DFT results

GaAl2P3 (No. 119) (+2% biaxial strain in the (100) plane, other dimensions held) was studied in GW (G₀W₀@PBEsol), where its computed band gap equals 2.2 eV. Within DFT (PBE), gallium nitride (-0.5% biaxial strain in the (0001) plane) is found to have a cell volume per atom of 12 Å3/atom. Experimentally, unstrained GaN (P63mc) has a volume of 11.52 Å³/atom (diffraction). Within WC, InAlO3 (R32) (remark: doubtful: it includes the strain energy of another functional's geometry) is found to have an enthalpy of formation of -2.3 eV/atom. rhombohedral BiAlO3 was studied in LAK, where its computed smallest direct gap equals 3.733 eV. Within MACE-MPA-0 (machine-learned potential), ordered Si0.5Ge0.5 (No. 166) (-1.5% biaxial strain in the (11-20) plane) is found to have an E_strain of 4.980 meV per atom and an average in-plane stress (σ_xx + σ_yy)/2 (tensile > 0) of -2.486 GPa. Hf3Ta2WN6 (No. 174) (+1.2% uniaxial strain along [1-100]) was studied in DFT (PBE), where its cell volume per atom equals 12 Å3/atom. NbSSe (No. 160) was studied in GFN1-xTB (tight binding), where its mean density of states in a window of roughly ±0.2 eV centred on E_F equals 1.437 states/eV per atom and its mean Fermi speed equals 1.213 10⁵ m/s. Within DFT (LDA), FePdOSe (Pm) is found to have a volumetric mass density of 8.331 g cm⁻³, a mean NN distance of 2.020 Å, a lattice parameter a of 5.032 Å, a unit-cell parameter b of 2.980 Å, a c-axis lattice parameter of 7.038 Å and an interaxial angle β in the conventional cell of 103.7 °. tungsten disulfide (No. 194) (+1.5% uniaxial strain along [1-100]) was studied in PBE+D3(BJ), where its cell volume per atom equals 18 Å3/atom. When unstrained WS2 (P63/mmc) is measured, the volume is 17.68 Å³/atom (diffraction). Within DFT (PBEsol), ordered NbAs0.25P0.75 (No. 25) (+0.75% uniaxial strain along [010]) is found to have a longest P–neighbour distance in the first coordination sphere of 2.541 Å and an average transverse strain of -0.250 %. Within PBE+D3, CuZn3O4 (P3m1) is found to have a magnetic moment per atom of 0.0 μ_B/atom. Within DFT (LDA), Ba2TaSnO6 (P4/mmm) (on the lattice of Pb2TaSnO6) is found to have a mean density of states in a window of roughly ±0.2 eV centred on E_F of 0.370 states/eV per atom. Within optB88-vdW, ZnPtAs2 (No. 160) is found to have a computed band gap of 0.0 eV. MgAgAs-type ScAuSn was studied in DFT (r2SCAN), where its Poisson's ratio (Voigt–Reuss–Hill average) equals 0.284, its longitudinal sound speed in the polycrystalline material equals 4.370 km s⁻¹, its shear sound speed (polycrystalline) equals 2.402 km s⁻¹ and its θ_D from elastic constants equals 282.2 K. Within DFT (r2SCAN), AgBi3 (No. 221) (remark: doubtful) is found to have a mean Fermi speed of 6.113 10⁵ m/s. Within SevenNet-l3i5 (machine-learned potential), indium monotelluride (No. 140) (remark: without LO-TO splitting) is found to have a highest-frequency Γ mode without LO–TO splitting of 163 cm-1.